{"formula": "WC-type niobium nitride", "sg": "P-6m2", "case": "shear strain of +4.5% between the [0001] and [11-20] directions", "xc": "HSE06", "density of states within about 0.2 eV of the Fermi level [states/eV per atom]": 0.027}
{"formula": "NaCl-type cadmium telluride", "case": "uniaxial strain ε = +0.8% along [001]", "xc": "HSE06", "density of states within about 0.2 eV of the Fermi level [states/eV per atom]": 0.322, "mean Fermi velocity [10⁵ m/s]": 5.164, "energy relative to the unstrained cell [meV/atom]": 0.239, "uniaxial stress, positive in tension [GPa]": 0.558}
{"formula": "hexagonal Ni3Ir3Mo2", "sg": "P-6m2", "xc": "r²SCAN", "density of states within about 0.2 eV of the Fermi level [states/eV per atom]": 0.807}
{"formula": "cubic TaPdF6", "sg": "Fm-3m", "case": "P = 6 GPa", "xc": "PBEsol", "remark": "doubtful: the average over energy may be far from the value at the Fermi level itself, and can even change the other way", "density of states within about 0.2 eV of the Fermi level [states/eV per atom]": 0.870}
{"formula": "hexagonal CoMnGe", "sg": "P63/mmc", "xc": "LDA", "density of states within about 0.2 eV of the Fermi level [states/eV per atom]": 0.833, "spin polarisation near the Fermi level [%]": -16.24, "largest spin moment on one atom [μB]": 2.239, "lab value": "ordered moment 2.4 μB (hexagonal Ni2In-type, for Mn, NMR)"}
{"formula": "orthorhombic In4AuLiCa2", "sg": "Amm2", "case": "at the lattice parameters of Sr2LiAuIn4", "xc": "PBEsol", "density of states within about 0.2 eV of the Fermi level [states/eV per atom]": 0.390}
{"formula": "hexagonal niobium carbide (NbC)", "sg": "P-6m2", "xc": "OFR2", "density of states within about 0.2 eV of the Fermi level [states/eV per atom]": 0.832, "mean Fermi velocity [10⁵ m/s]": 3.596, "energy relative to the rocksalt structure [meV/atom]": 414.0}
{"formula": "Ge", "sg": "Pm-3n", "xc": "HSE06", "remark": "doubtful: the k-mesh, or the interpolation on it, may be too coarse", "density of states within about 0.2 eV of the Fermi level [states/eV per atom]": 0.396}
{"formula": "hexagonal Ni3TiSiGe", "sg": "P-6m2", "xc": "vdW-DF2", "density of states within about 0.2 eV of the Fermi level [states/eV per atom]": 0.788}
{"formula": "rhombohedral Cd2Sn3SeTe4", "sg": "R3m", "case": "at the lattice parameters of Sn3Zn2SeTe4", "xc": "r²SCAN", "density of states within about 0.2 eV of the Fermi level [states/eV per atom]": 0.082}
{"formula": "tetragonal CoPtGeSi", "sg": "P4mm", "case": "at the lattice parameters of PtTiGeSi", "xc": "HSE06", "remark": "doubtful", "density of states within about 0.2 eV of the Fermi level [states/eV per atom]": 0.231, "spin polarisation near the Fermi level [%]": 47.68}
{"formula": "cubic perovskite SrFeO3", "sg": "Pm-3m", "case": "-1% biaxial strain in the (001) plane", "xc": "HSE06", "density of states within about 0.2 eV of the Fermi level [states/eV per atom]": 0.066, "spin polarisation near the Fermi level [%]": 100, "largest spin moment on one atom [μB]": 3.666, "lab value": "SrFeO3 (Pm-3m): ordered moment 2.96 μB (for Fe, at 2 K, by neutron diffraction, on a single crystal)"}
{"formula": "Ta", "sg": "Fm-3m", "xc": "optB88-vdW", "density of states within about 0.2 eV of the Fermi level [states/eV per atom]": 1.225, "mean Fermi velocity [10⁵ m/s]": 5.631}
{"formula": "monoclinic Ga2Au2Pd3", "sg": "C2/m", "case": "-3% uniaxial deformation along [001], cell otherwise fixed", "xc": "HSE12s", "density of states within about 0.2 eV of the Fermi level [states/eV per atom]": 0.256, "energy relative to the unstrained cell [meV/atom]": 7.665, "uniaxial stress, positive in tension [GPa]": -5.220}
{"formula": "hexagonal CuNiLa2Ge2", "sg": "P-6m2", "xc": "PBEsol", "density of states within about 0.2 eV of the Fermi level [states/eV per atom]": 0.658}
{"formula": "hexagonal chromium(II) oxide (CrO)", "sg": "P-62m", "xc": "PBEsol", "remark": "not the ground state", "density of states within about 0.2 eV of the Fermi level [states/eV per atom]": 1.033, "spin polarisation near the Fermi level [%]": 82.39, "largest spin moment on one atom [μB]": 2.199}
{"formula": "trigonal Sn7In2", "sg": "P-31m", "xc": "vdW-DF-cx", "density of states within about 0.2 eV of the Fermi level [states/eV per atom]": 0.426}
{"formula": "rock-salt ZnS", "sg": "Fm-3m", "xc": "BEEF-vdW", "density of states within about 0.2 eV of the Fermi level [states/eV per atom]": 0.234, "mean Fermi velocity [10⁵ m/s]": 3.090}
{"formula": "hexagonal In2PdY6", "sg": "P-62m", "xc": "TASK", "density of states within about 0.2 eV of the Fermi level [states/eV per atom]": 1.082}
{"formula": "tetragonal lanthanum disilicide (LaSi2)", "sg": "I41/amd", "case": "at the lattice parameters of YSi2", "xc": "HSEsol", "density of states within about 0.2 eV of the Fermi level [states/eV per atom]": 0.358}
{"formula": "monoclinic NiPtCo6", "sg": "C2/m", "case": "uniaxial strain ε = +1.2% along [100]", "xc": "PBEsol", "density of states within about 0.2 eV of the Fermi level [states/eV per atom]": 1.080, "spin polarisation near the Fermi level [%]": -69.98, "largest spin moment on one atom [μB]": 1.743, "energy relative to the unstrained cell [meV/atom]": 1.351, "uniaxial stress, positive in tension [GPa]": 2.983}
{"formula": "cubic BiCu3Te4", "sg": "P-43m", "xc": "rev-vdW-DF2", "density of states within about 0.2 eV of the Fermi level [states/eV per atom]": 0.621}
{"formula": "orthorhombic Ga4Mn3", "sg": "Immm", "xc": "r²SCAN", "density of states within about 0.2 eV of the Fermi level [states/eV per atom]": 0.370, "spin polarisation near the Fermi level [%]": -14.42, "largest spin moment on one atom [μB]": 3.561}
{"formula": "tetragonal MnNd2O4", "sg": "I4/mmm", "xc": "PBEsol+U", "remark": "doubtful: the cells may be in different spin or electronic states, so their differences needn't come from the stated change", "density of states within about 0.2 eV of the Fermi level [states/eV per atom]": 0.362, "spin polarisation near the Fermi level [%]": -74.67}